smithsonite (ZnCO<sub>3</sub>) (R-3c, No. 167), +1% (0001) biaxial strain by WC -> theoretical band gap 3.79 eV
BiPSe4 (Cm) by DFT (PBE) -> theoretical band gap 0.23 eV
ε-InSe (P-6m2) by DFT-LDA (remark: doubtful: the gap is so narrow that the bands may be crossed or inverted) -> theoretical band gap 0.14 eV [experimental value: band gap 1.31 eV (4 K, near-band-edge photoluminescence peak)]
ZrHfN<sub>2</sub> (C2/m, No. 12) by vdW-DF-cx -> theoretical band gap 0.00 eV
PAsO<sub>4</sub> (Pnma, No. 62) by PBE+D3(BJ) -> theoretical band gap 4.67 eV
TiSnSi<sub>2</sub>O<sub>8</sub> (Pmmm, No. 47), at the lattice parameters of SnGeSi<sub>2</sub>O<sub>8</sub> by hybrid DFT (HSE06) -> theoretical band gap 3.12 eV
Al<sub>2</sub>YLaO<sub>6</sub> (R32, No. 155) by WC -> theoretical band gap 4.56 eV
Pb<sub>3</sub>LiCs<sub>2</sub>I<sub>9</sub> (P-3m1, No. 164) by hybrid DFT (HSE06) -> theoretical band gap 2.01 eV
MnCdSeTe (R3m, No. 160) by DFT-LDA (remark: not the ground state; doubtful: the gap is so narrow that the bands may be crossed or inverted) -> theoretical band gap 0.12 eV
SnCsClI<sub>2</sub> (Pmmm, No. 47), +1% (001) biaxial strain by PBE0 -> theoretical band gap 2.83 eV
Zr7As4O8 (P-1) by DFT (PBE) -> theoretical band gap 0.19 eV
Ge<sub>2</sub>Si<sub>2</sub>C (R3m, No. 160), (0001)-plane biaxial strain: -3%, cell clamped out of plane by GFN1-xTB (tight binding) -> theoretical band gap 0.00 eV
B<sub>2</sub>NAs (P3m1, No. 156) by DFT (r2SCAN) -> theoretical band gap 0.00 eV
TiZrAs<sub>2</sub> (P-6m2, No. 187), ordering with P-6m2 symmetry, 27% of pairs unlike by DFT (PBEsol) -> theoretical band gap 0.00 eV
CuCoFe<sub>2</sub> (Cmmm, No. 65) by TPSS -> theoretical band gap 0.00 eV
Tl<sub>2</sub>As<sub>2</sub>HfS<sub>6</sub> (P-3, No. 147) by PW91 -> theoretical band gap 1.59 eV